LuGaSb [Imma] / DFT (PBE) / V/N: 24.6 Å^3/atom
GeSb2Te4 [R3m, no. 160] / DFT-LDA / E_form: -0.10 eV atom⁻¹ [expt.: GeSb2Te4 (layered tetradymite-like, R-3m): formation enthalpy -79.14 kJ/mol (298 K, silver-saturated, extrapolated from 455-505 K, EMF of galvanic cells)]
Ni6GaAl [P4/mmm], -2% biaxial strain in the (001) plane / PET-OMat-S (machine-learned potential) / V/N: 11.1 Å^3/atom
MgGeNAs [P3m1, no. 156], on the lattice of MgGeNSb / MACE-MPA-0 (machine-learned potential) (remark: without LO-TO splitting) / highest phonon wavenumber at q = 0 (without LO–TO splitting): 609 cm⁻¹
CdPbAs2 [P-4m2], at 4 GPa / DFT-LDA / ⟨v_F⟩: 4.413 10⁵ m/s
Sn3S2Se4 [C2/m, no. 12] / PET-OMAD-S+D3(BJ) (machine-learned potential) / V/N: 22.7 Å^3/atom
Na2InBC2 [P-6m2, no. 187] / DFT (PBE) / N(E) within ~0.2 eV of E_F: 0.228 states/eV per atom
fcc Sn / DFT (PBEsol) / V/N: 26.6 Å^3/atom [expt.: Sn (I41/amd): volume 27.05 Å³/atom (diffraction)]